Calculated properties

dichromium pentoxide in P-1, No. 2 was studied in HSE06, where its calculated min. direct gap equals 2.40 eV.

Ag4Mg2F9 in C2/c, No. 15 was studied in r2SCAN, where its occupation n_4d per Ag atom equals 9.8, its band center ε_4d − EF of occupied Ag states equals -1.52 eV, its occupation n_2p per F atom equals 5.8 and its band center ε_2p − EF of occupied F states equals -3.91 eV.

RaOsF6 in R-3m, No. 166 was studied in r2SCAN, where its effective density of states in the valence band at 300 K equals 1.6e+21 per cm³ and its energy offset to the valence-band maximum of the other spin channel equals 0.66 eV.

Within r2SCAN, Pd6Cu2Ge in C2/m, No. 12 is found to have a bulk resistivity times mean free path along the axis where the product is largest of 19.0 ×10⁻¹⁶ Ω m².

Within r2SCAN, SrMg6Zn3 in P2_1/m, No. 11 is found to have a plasma frequency of 4.12 eV, a root-mean-square Fermi velocity of 6.05 ×10⁵ m/s, an interconnect figure of merit ρλ of 18.8 ×10⁻¹⁶ Ω m², a smallest intraband plasma frequency of 3.53 eV, a maximum Drude plasma frequency of 5.00 eV and a ρλ product along the best axis of 13.6 ×10⁻¹⁶ Ω m².

Zr3BiTe in P2_1/m, No. 11 was studied in r2SCAN+rVV10, where its occupation n_5s per Te atom equals 1.7, its band center ε_5s − EF of occupied Te states equals -12.25 eV, its occupation n_5p per Te atom equals 4.3 and its band center ε_5p − EF of occupied Te states equals -4.01 eV.

Within r2SCAN, ZrS in I41md is found to have a volume per atom of 17.9 A^3/atom. Experiment gives ZrS (P4/nmm) a volume of 19.88 Å³/atom (diffraction).

Within r2SCAN, Fe14IrGe in Cmmm, No. 65 is found to have an electric field gradient Vzz at Ge of 3.80 ×10²¹ V/m², a ηQ(Ge) of 0.40, a Ge quadrupolar coupling magnitude of 18.0 MHz and a highest Ge NQR frequency of 2.96 MHz.

Sr2Pt4ZnGe3 in P-4m2 was studied in r2SCAN, where its electric field gradient Vzz at Sr equals -1.08 ×10²¹ V/m², its ηQ(Sr) equals 0.64, its Sr quadrupolar coupling magnitude equals 7.93 MHz, its highest Sr NQR frequency equals 1.28 MHz, its electric field gradient Vzz at Zn equals 3.16 ×10²¹ V/m² and its ηQ(Zn) equals 0.00.

BaPdSi3 in I4mm, No. 107 was studied in r2SCAN, where its incompressibility equals 81 GPa.

Within r2SCAN, Cu2Au8Sn in C2/m, No. 12 is found to have a C_abs/V of a small sphere in water (400–700 nm) of 23 μm²/μm³ and a C_abs/V of a small sphere in water (700–1350 nm) of 2.4 μm²/μm³.

CsSn in I4_1/acd, No. 142 was studied in r2SCAN, where its incompressibility equals 12 GPa.